First-principles data

Q: What does HSE06 give for rhombohedral KPt2Te3 (space group R-3m, rhombohedral)?
A: The calculated energy gap is 0.96 eV.

Q: What does HSE06 give for orthorhombic ordered LaOBr0.75Cl0.25 (space group Amm2, orthorhombic)?
A: The calculated energy gap is 5.43 eV.

In the lab, GaP (P63mc) shows a band gap of 2.19 eV (nanostructure, film, 10 K, photoluminescence excitation).
Q: What does GW (G₀W₀@r2SCAN) give for 2H-GaP?
A: The calculated energy gap is 2.32 eV.

Q: What does r2SCAN+rVV10 give for Rb2AgVS4 (space group Fddd)?
A: The calculated energy gap is 1.57 eV.

Experimentally, BaO6Ta2 (orthorhombic) has a band gap of 4.1 eV.
Q: What does DD-r2SCANH with spin-orbit coupling give for trigonal BaO6Ta2 (space group P-31m, trigonal)?
A: The calculated energy gap is 7.19 eV.

Q: What does HSE06 give for tetragonal Cl2K (space group I4/mmm, tetragonal)?
A: The calculated energy gap is 3.42 eV.

Q: What does HSE06 give for orthorhombic H2O2Pb (space group Cmc21, orthorhombic)?
A: The calculated energy gap is 4.09 eV.

Task: estimate the r2SCAN result for orthorhombic GeHfPd (space group Pnma, orthorhombic).
Answer: calculated energy gap 0.00 eV

Task: estimate the HSEsol result for orthorhombic BaCuLuSe3 (space group Cmcm, orthorhombic).
Answer: calculated energy gap 1.65 eV

Task: estimate the r2SCAN+D4 result for Y4CI5 (space group C2/m).
Answer: calculated energy gap 0.00 eV

Q: What does r2SCANh give for cubic AlO6Pb2Sb (space group Fm-3m, cubic)?
A: The calculated energy gap is 3.55 eV.

Task: estimate the HSE06 result for hexagonal CuLi5N2 (space group P6/mmm, hexagonal).
Answer: calculated energy gap 1.23 eV

Task: estimate the HSE06 result for tetragonal CuLiS2Tl2 (space group P-4m2, tetragonal).
Answer: calculated energy gap 1.14 eV

Task: estimate the HSE06 result for KTaI3Cl3 (space group R3m).
Answer: calculated energy gap 1.95 eV

Q: What does HSE06 give for orthorhombic Cs2SnZn (space group Cmcm, orthorhombic)?
A: The calculated energy gap is 1.06 eV.

Task: estimate the r2SCAN result for orthorhombic B8MoTa3 (space group Fmmm, orthorhombic).
Answer: calculated energy gap 0.00 eV

Task: estimate the r2SCAN+rVV10 result for Cs6InAs3 (space group P21/m).
Answer: calculated energy gap 1.15 eV

Task: estimate the r2SCAN+rVV10 result for monoclinic AlCsO4Si (space group C2/m, monoclinic).
Answer: calculated energy gap 5.28 eV

Task: estimate the r2SCAN result for orthorhombic GeNiScSi (space group Cmcm, orthorhombic).
Answer: calculated energy gap 0.00 eV

As measured, Cs2SnI3Br3 (cubic, Fm-3m) has a band gap of 1.43 eV.
Task: estimate the HSE06 result for Cs2SnI3Br3 (space group R3m).
Answer: calculated energy gap 1.29 eV

Task: estimate the an optimally tuned hybrid with spin-orbit coupling result for tetragonal AuKS2 (space group P4/mbm, tetragonal).
Answer: calculated energy gap 2.47 eV

Task: estimate the HSE06 result for LiBaSb (space group P63/mmc).
Answer: calculated energy gap 1.29 eV

Q: What does rev-vdW-DF2 give for orthorhombic K2PtTe2 (space group Immm, orthorhombic)?
A: The calculated energy gap is 0.71 eV.

Task: estimate the r2SCAN result for LiFeRuO4 (space group Imma).
Answer: calculated energy gap 0.46 eV